Calculated properties

Compound & Space group & System & experimental value & Functional & Remark & Result \\
\hline
Ti₂AlN & No. 194 & MAX phase & a = 2.989, c = 13.615 Å (powder, XRD) & r2SCAN & - & lattice constant a 2.976 Å; lattice constant c 13.617 Å \\
rock-salt MgO with 1 Zr for Mg and 2 Li for Mg in 16 formula units & - & lowest arrangement found, stress-free, space group Cm, pseudocubic axes a ≤ b ≤ c & - & LDA & not checked against measurements & lattice constant a 4.180 Å; lattice constant b 4.190 Å; lattice constant c 4.194 Å; volume per formula unit 18.36 Å³ \\
layered hexagonal ZnO alloyed with Na and Sc (8.33% and 8.33% of the cation sublattice, respectively), flat layers imposed & - & zero pressure, one Zn₄₀Na₄Sc₄O₄₈ SQS & - & PBEsol & not checked against measurements & lattice constant a 3.461 Å; lattice constant c 4.472 Å \\
a (110) superlattice of perovskite SrTiO3 and CaTiO3 & - & 2 and 2 cation planes in turn, stress-free, space group P-1, pseudocubic axes a ≤ b & - & r2SCAN+rVV10 & not checked against measurements & lattice constant a 3.847 Å; lattice constant b 3.857 Å; lattice constant c 3.864 Å; volume per formula unit 57.33 Å³; mean bond angle at the anions that join octahedra 161.6 degrees; largest deviation of a cell angle from 90° 0.1 degrees \\
polar orthorhombic (Pca21) Hf₀.₅Zr₀.₅O₂ with Y on 6.25% of the cation sites and Cl on 3.12% of the anion sites & - & zero pressure, one Hf₁₅Zr₁₅Y₂O₆₂Cl₂ SQS & - & PBEsol & not checked against measurements & lattice constant a 5.288 Å; lattice constant b 5.086 Å; lattice constant c 5.095 Å \\
layered hexagonal AlN alloyed with Mg and Hf (8.33% and 8.33% of the cation sublattice, respectively), flat layers imposed & - & +3% biaxial strain relative to the wurtzite phase's (0001) plane, one Al₄₀Mg₄Hf₄N₄₈ SQS cell & - & r2SCAN & not checked against measurements & lattice constant a 3.270 Å; lattice constant c 4.335 Å \\
perovskite-phase SrZrO₃ with Hf occupying 2 of the Zr sites in 8 formula units & - & single SQS, zero stress, space group P21/m, pseudocubic axes a ≤ b ≤ c & - & PBEsol & not checked against measurements & lattice constant a 4.078 Å; lattice constant b 4.088 Å; lattice constant c 4.088 Å; volume per formula unit 68.16 Å³; mean bond angle at the anions that join octahedra 155.4 degrees; largest deviation of a cell angle from 90° 0.5 degrees \\
layered hexagonal ZnO alloyed with Na and Ga (4.17% and 4.17% of the cation sublattice, respectively), flat layers imposed & - & zero pressure, one Zn₄₄Na₂Ga₂O₄₈ SQS & - & r2SCAN+rVV10 & not checked against measurements & lattice constant a 3.424 Å; lattice constant c 4.431 Å \\